Computed values

formula & space group & case & theory & remark & result & experimental value \\
\hline
FeCoNi$_4$ & No. 47 & - & MEAM (force field) & without LO-TO splitting & highest zone-center phonon 311 cm-1 & - \\
MgCu$_2$GeSe$_4$ & No. 121 & - & DFT (r2SCAN) & - & volume 22.6 Å³/atom & - \\
hexagonal FeGe & No. 191 & uniaxial ε_[11-20] = +2.4%, ε$_⊥$ = 0 & DFT (r2SCAN) & doubtful & energy relative to the unstrained cell 6.082 meV/atom; uniaxial stress, positive in tension 5.311 GPa & - \\
IrNi$_3$Cu$_2$ & No. 164 & - & PET-OMat-S (machine-learned potential) & - & lowest optical phonon at the zone centre (negative if imaginary) 89.68 cm⁻¹ & - \\
SnZnHf2O6 & R3, #146 & - & MS2 & - & hole mass (harmonic mean over directions) 1.113 m_e & - \\
ordered Cu$_2$Sn$_{0.5}$Si$_{0.5}$S$_3$ & No. 8 & - & DFT (r2SCAN) & doubtful: the gap is so narrow that the bands may be crossed or inverted & computed smallest direct gap 0.112 eV & Cu2Sn0.5Si0.5S3 (alloy, Cc): band gap 1.4 eV \\
BiSbSe$_2$Te & No. 156 & - & r2SCAN+rVV10 & - & electron effective mass 0.19 m_e & - \\
Na$_3$CaYSe$_4$ & No. 215 & - & GW (G0W0 from PBEsol) & - & computed smallest direct gap 4.100 eV & - \\
Mg$_4$HfAg$_5$ & No. 123 & - & TM & - & volume 17.9 Å³/atom & - \\
Ga$_2$AlBP$_3$Sb & No. 156 & under biaxial strain of +1.5% in the (0001) plane, other dimensions fixed & hybrid DFT (HSE06) & - & computed band gap 0.00 eV & - \\
HfZrMoO6 & Cm & - & DFT-PBEsol & - & volume 11.0 Å³/atom & - \\
LiHfRhGe & No. 216 & - & WC & without LO-TO splitting & highest zone-center phonon 411 cm-1 & - \\
Co6SiSb & P4/mmm & -1.5% uniaxial strain along [001] & DFT-PBEsol & - & computed band gap 0.00 eV & - \\
Zr$_4$AsSe$_5$ & No. 12 & - & DFT (LDA) & doubtful: it includes the strain energy of another functional's geometry & formation energy -1.36 eV/atom & - \\
Sr$_2$CdBi$_2$ & No. 36 & - & DFT (r2SCAN) & without LO-TO splitting & highest zone-center phonon 144 cm-1 & - \\
Rb$_2$K$_2$AgAuAs$_2$ & No. 6 & - & DFT (r2SCAN) & doubtful & hole mass (harmonic mean over directions) 3.517 m_e & - \\